Computed values

GW (G0W0@HSE06) predicts that LiNOSi (Pmmn, #59) has a theoretical bandgap energy of 6.53 eV.
LDA gives Ag2ZrCl6 (R-3) (+1% biaxial strain in the (0001) plane) a volume per atom of 22.6 Å3/atom.
r2SCAN gives Sr4TiSnO8 (C2/m) (remark: without LO-TO splitting) a top zone-centre optical mode of 813 cm-1.
PBEsol predicts that KNaO6Zr2 (Cm, #8) has an average ε∞ of 3.864 and a n∞ (orientational average) of 1.966.
sX-LDA gives P2Pb2Te5 (P-3m1, #164) a volume per atom of 27.9 Å3/atom.
revTPSS gives SnGe3O8 (Immm) (remark: doubtful: it includes the strain energy of another functional's geometry) an enthalpy of formation of -1.68 eV atom⁻¹.
PBEsol+SOC gives SiTi3 (Pm-3n, #223) (on the lattice of V3Si) a theoretical bandgap energy of 0.00 eV.
MACE-MPA-0 (machine-learned potential) gives N3NbTiW (P-6, #174) a volume per atom of 10.1 Å3/atom.
r²SCANh gives Ga5InP6 (P3m1, #156) a theoretical smallest valence-to-conduction band gap at the same k-point of 1.786 eV.
PBEsol predicts that O6V2Zn (Amm2, #38) has an effective mass of electrons of 1.55 m_e.
PBEsol predicts that AlIn3Zn2Zr2 (Fmmm, #69) has a K0 of 101 GPa.
PBEsol predicts that BrClNa2 (P-4m2, #115) has an ω_max(Γ) of the simulation cell of 198.3 cm-1.
TASK predicts that Mg2AgInSe4 (I-42m) has a theoretical bandgap energy of 2.57 eV.
PBEsol predicts that TiNb5W2Al4 (I4mm) (+3.6% shear strain between [110] and [001]) has a softest optical mode frequency at q = 0 (negative if unstable) of 42.46 cm-1.
r²SCAN-L predicts that Mg2ZrCu (I4/mmm) has a volume per atom of 19.0 Å3/atom.
r2SCAN predicts that Cd2Hg2Se3Te (Pm, #6) (-1.5% biaxial strain in the (100) plane) has a volume per atom of 30.2 Å3/atom.
PBEsol predicts that AgCdCsO2 (C2/m, #12) (on the lattice of CsNaCdO2) has a softest optical mode frequency at q = 0 (negative if unstable) of -36.49 cm-1.
PBEsol gives AsAuCs2 (Cmcm, #63) (at 4 GPa) (remark: doubtful) a low-frequency dielectric constant of 13.3.
r2SCAN predicts that B2GaOS5Sr (P1, #1) has an electronic DOS in a window of about ±0.4 eV centered on the Fermi energy of 0.186 states/eV per atom and an ω_max(Γ) of the simulation cell of 1263 cm-1.
DD-r²SCANH+SOC gives Pb3SSe2 (I4/mmm) a theoretical bandgap energy of 0.23 eV.
When unstrained CdS (F-43m) is measured, the volume is 24.81 Å³/atom (diffraction). rVV10 predicts that hawleyite (CdS) (+0.5% uniaxial strain along [001]) has a volume per atom of 26.2 Å3/atom.
MS1 predicts that AgCdZr6 (Pm-3, #200) has an enthalpy of formation of -0.12 eV atom⁻¹.
rSCAN predicts that Al2AsSb (I-42d, #122) (remark: doubtful) has an effective mass of electrons of 0.33 m_e.
HISS predicts that SrCaSb4 (P-1) (+1% biaxial strain in the (001) plane, other dimensions held) has a strain energy of 1.913 meV per atom and a direction-averaged in-plane stress σip (positive for tension) of 0.967 GPa.
WC predicts that Ba2SrCdS4 (Cmmm) has a direction-averaged hole mass mh (harmonic mean) of 0.550 m_e.
PBEsol gives InSiTe4TlZn (I222, #23) (+1% uniaxial strain along [100]) (remark: without LO-TO splitting) a top zone-centre optical mode of 331 cm-1.
MACE-MPA-0 (machine-learned potential) gives BiIn4Sb3 (I4mm, #107) (at 0.5 GPa) a volume per atom of 30.5 Å3/atom.
r²SCAN+SOC predicts that Mo2Ru3 (I4/mmm, #139) (on the lattice of V2Ru3) has an electronic DOS in a window of about ±0.2 eV centered on the Fermi energy of 1.076 states/eV per atom.
When HgO (Pnma) is measured, the band gap is 2.2 eV (at an unstated temperature). HSE06+D3 gives HgO (P3221) (remark: doubtful: two programs disagree under rVV10) a theoretical bandgap energy of 2.68 eV.
evGW@r²SCAN predicts that Al2As5Ga2In (Cm, #8) has a theoretical bandgap energy of 1.88 eV.
rev-vdW-DF2 gives kotulskite (PdTe) (P63/mmc) (+0.5% biaxial strain in the (0001) plane) an electronic DOS in a window of about ±0.2 eV centered on the Fermi energy of 0.544 states/eV per atom, a mean magnitude of the group velocity on the Fermi surface of 5.584 10⁵ m/s, a strain energy of 0.550 meV per atom and a direction-averaged in-plane stress σip (positive for tension) of 0.718 GPa.
r2SCAN gives Ga2In3N8Sc3 (P2/m, #10) (remark: without LO-TO splitting) a top zone-centre optical mode of 649 cm-1.